When Li_Nb (q = 0) (site 1 of 2) in NaLiNb2O6 (No. 146) (40-atom supercell, elemental reference states) is calculated with DFT-PBEsol, the formation energy is 12.25 eV. We ran DFT-r2SCAN on Sr3P4 (No. 43) and found that its volume is 26.1 Å³ per atom. As measured, it has a volume of 25.90 Å³/atom (diffraction). When the (10-10) surface of MoAl5 (P6322) (12.7 Å film) is calculated with DFT-r2SCAN, the surface energy is 2.07 J/m². We ran GFN1-xTB (tight binding) on Sn_Si (site 1 of 3) in Ge4Si3C (No. 160) (site fraction 1/12) and found that its density of states within about 0.4 eV of the Fermi level is 0.332 states/eV per atom.